Formula & Space group & System & observed & Theory & Atomic volume [Å3/atom] \\
\hline
CuGePS & R3m & - & - & r2SCAN+SOC & 19 \\
8H-SiC & P6$_3$mc & +3% uniaxial strain along [1-100] & unstrained SiC (8-layer polytype, P63mc): volume = 10.34 Å³/atom (diffraction) & GFN1-xTB (tight binding) & 11 \\
Pb3C2Ge & Cm & - & - & DFT (LDA) & 21 \\
LiRuF$_6$ & R-3 & - & - & hybrid DFT (HSE06) & 14 \\
rock-salt ScSe & - & -2% biaxial strain in the (001) plane & unstrained ScSe (Fm-3m): volume = 20.09 Å³/atom (diffraction) & MS1 & 20 \\
HfZrV$_2$Ge$_2$ & P4mm & - & - & PET-OMat-S (machine-learned potential) & 17 \\
TaNi$_2$ & Cmmm & - & TaNi2 (I4/mmm): volume = 13.11 Å³/atom (diffraction) & HSEsol & 12 \\
ZrSn$_2$ & Fddd & - & - & DFT (PBEsol) & 22 \\
La$_7$Tl & Fm-3m & - & - & DFT (PBEsol) & 32 \\
Fe2P-type Pt$_2$Ge & - & - & - & optB88-vdW & 16 \\
Na$_2$GeSeTe & P2$_1$/m & - & - & DFT (r2SCAN) & 29 \\
Cd$_3$ZnSe$_2$Te$_2$ & R3m & - & - & r2SCAN+SOC & 30 \\